crystal; space group; case; experiment; functional; remark; result
Nb₂LiKO₆; R32, no. 155; -; -; HSE06@PBE; -; computed VBM–CBM gap 3.80 eV
glaserite-type NaK₃Se₂O₈; P3̄m1, no. 164; +3% uniaxial strain along [1-100], other dimensions held; -; HSE06@PBE; -; computed VBM–CBM gap 5.88 eV
Sn₅GeSi₄; R3m, no. 160; +2% biaxial strain in the (11-20) plane; -; r2SCAN meta-GGA; -; density of states within about 0.2 eV of the Fermi energy 0.162 states/eV per atom
α-lithium gallate; R3̄m, no. 166; -; "a = 2.911, c = 14.47 Å (α, trigonal); LiGaO2 (orthorhombic, point group mm2, Pna21): density 4.187 g/cm³ (single crystal)"; DFT (PBEsol); -; "D_calc 5.093 g cm⁻³; mean nearest-neighbor separation 2.038 angstrom; a 2.916 angstrom; lattice constant c 14.43 angstrom; ⟨d⟩ from the Ga site to its 6 NNs 2.004 angstrom"
β-TaNO; P21/c; -; volume 10.66 Å³/atom (diffraction); PET-OMat-S (machine-learned potential); -; cell volume per atom 10.9 Å³/atom
MoPtSe₂Te₂; Pm, no. 6; -; -; r2SCAN+rVV10; -; density of states within about 0.2 eV of the Fermi energy 0.598 states/eV per atom
Mo₂AsP; P6̄m2, no. 187; -; -; r2SCAN meta-GGA; -; formation energy per atom -0.49 eV per atom
TaV; Cmmm, no. 65; -; -; DFT (PBE); without LO-TO splitting; highest phonon wavenumber at q = 0 (without LO–TO splitting) 216 cm-1
Co₇Mo₃W₃; R3m, no. 160; on the lattice of Nb3Mo3Co7; -; DFT-LDA; -; magnetic moment 0.09 Bohr magnetons per atom
VHf₅C₄; P3̄m1, no. 164; -; -; DFT (PBE); doubtful: the k-mesh, or the interpolation on it, may be too coarse; density of states within about 0.2 eV of the Fermi energy 0.334 states/eV per atom
TiSnBa₂O₆; P4mm, no. 99; -; -; MACE-MPA-0 (machine-learned potential); -; formation energy per atom -2.78 eV per atom
AlGaInP₃; Imm2, no. 44; +2% biaxial strain in the (001) plane; -; DFT (PBE); -; "total energy per atom referenced to zero strain 5.972 meV/atom; mean in-plane normal stress in the tension-positive convention 2.112 GPa"
NaInO; P4/mmm, no. 123; +1% biaxial strain in the (001) plane; -; rev-vdW-DF2; -; cell volume per atom 17.6 Å³/atom
TiMgSe₃; Cm, no. 8; -; -; MACE-MPA-0 (machine-learned potential); -; B0 30 GPa
W₃Ta₄ZrC₈; R3m, no. 160; -1.6% biaxial strain in the (0001) plane; -; DFT (PBEsol); -; computed VBM–CBM gap 0.00 eV
CdSnO2; P4mm; -; -; HSE06@PBE; -; computed minimum direct energy gap 1.507 eV
Li₂NaO₃; Amm2, no. 38; -; -; MACE-MPA-0 (machine-learned potential); -; formation energy per atom -1.35 eV per atom
CdMg3S4; P3m1; -; -; DFT (PBE); -; cell volume per atom 23.8 Å³/atom
InIr₄Zr; F4̄3m, no. 216; -; -; DFT (PBE); -; density of states within about 0.2 eV of the Fermi energy 0.752 states/eV per atom
VNbO4; I41md; spins alternating (001) planes; -; DFT (PBEsol); -; "maximum atom-resolved spin moment 1.410 μB; ΔE with respect to the FM-initialized state 110.1 meV per V atom"
Zn₃CdSe₃Te; Pmm2, no. 25; +1.8% shear strain between [010] and [100]; -; DFT (PBE); -; "hole effective mass (harmonic mean over directions) 0.193 m0; total energy per atom referenced to zero strain 0.377 meV/atom; σ_shear 0.255 GPa"
zinc-blende tantalum carbide; -; +2.25% shear strain between [001] and [110]; -; PET-MAD-S 1.6 (machine-learned potential); -; "total energy per atom referenced to zero strain 1.886 meV/atom; σ_shear 1.928 GPa"
AuAg₂; P6₃/mmc, no. 194; at 6 GPa; -; DFT (PBEsol); -; density of states within about 0.2 eV of the Fermi energy 0.250 states/eV per atom
WVN₂; Pmm2, no. 25; at 2.5 GPa; -; PET-MAD-S 1.6 (machine-learned potential); -; cell volume per atom 9.3 Å³/atom
Ti2SiGeO8; Imm2; -; -; DFT (PBEsol); -; hole effective mass (harmonic mean over directions) 1.610 m0
SbGa₄AlN₆; P3m1, no. 156; on the lattice of YGa4AlN6; -; DFT (PBE); -; "mean nearest-neighbor separation 1.981 angstrom; ⟨d⟩ from the Sb site to its 4 NNs 2.292 angstrom"
TiSiO4; C2; +1% biaxial strain in the (001) plane; -; HSEsol; -; computed minimum direct energy gap 5.413 eV
CoRh₆Mn; P6̄m2, no. 187; -2.4% uniaxial strain along [1-100]; -; DFT (PBE); -; strain averaged over the two transverse directions 0.671 %
NiPdSi; P6̄2m, no. 189; +1% biaxial strain in the (11-20) plane; -; DFT (PBE); -; "a 6.185 angstrom; lattice constant c 3.537 angstrom; D_calc 8.305 g cm⁻³; mean nearest-neighbor separation 2.373 angstrom; min. Si–1NN distance 2.319 angstrom; longest Si–neighbour distance in the first coordination sphere 2.594 angstrom"
VTi₂WSe₈; Cmm2, no. 35; -; -; r2SCAN meta-GGA; -; cell volume per atom 22.3 Å³/atom
CeN₂; Fm3̄m, no. 225; at 6 GPa; -; DFT (PBEsol); -; "a 5.391 angstrom; D_calc 7.126 g cm⁻³; mean nearest-neighbor separation 2.335 angstrom; ⟨d⟩ from the Ce site to its 8 NNs 2.335 angstrom"
KS₂VO₇; P1, no. 1; -; -; r2SCAN meta-GGA; -; maximum atom-resolved spin moment 1.870 μB